DFT results

Crystal & Space group & System & Theory & Remark & Result & experimental value \\
\hline
1T-TiSe2 & P-3m1 & - & PBE+D3(BJ) & - & volume per atom 20.5 A^3/atom & volume = 21.60 Å³/atom (diffraction) \\
Ag2CdHgAs2S6 & P1, #1 & - & PBEsol & - & electron effective mass m* 0.50 m₀ & - \\
SbFeNi2O6 & R3, #146 & +1% biaxial strain in the (0001) plane & PBE & doubtful & magnetic moment 0.50 μB per atom & - \\
tantalum niobium nitride Ta2NbN3 & P-6, #174 & +0.5% biaxial strain in the (0001) plane & PBEsol & - & strain component in the direction normal to (0001) -0.229 % & - \\
manganese iron silicide MnFe2Si & R-3m, #166 & -1% biaxial strain in the (11-20) plane & PBE & doubtful & volume per atom 10.8 A^3/atom & unstrained MnFe2Si (Fm-3m): volume = 10.92 Å³/atom (diffraction) \\
tantalum zinc silicide Ta2ZnSi & Pmmm, #47 & on the lattice of Ta2ZnGe & PBE & doubtful & Fermi velocity averaged over the Fermi surface 5.335 10⁵ m/s & - \\
Ru2NiCu3 intermetallic & P-3m1, #164 & - & MACE-MPA-0 (machine-learned potential) & without LO-TO splitting & highest-frequency Γ mode without LO–TO splitting 234 cm⁻¹ & - \\
ZrGa2-type TiAl2 & - & +5.4% shear strain between [010] and [100] & PBEsol & - & mean density of states in a window of roughly ±0.2 eV centred on E_F 0.427 states/eV per atom; energy relative to the unstrained structure 12.29 meV per atom; shearing stress (τ) 4.694 GPa & - \\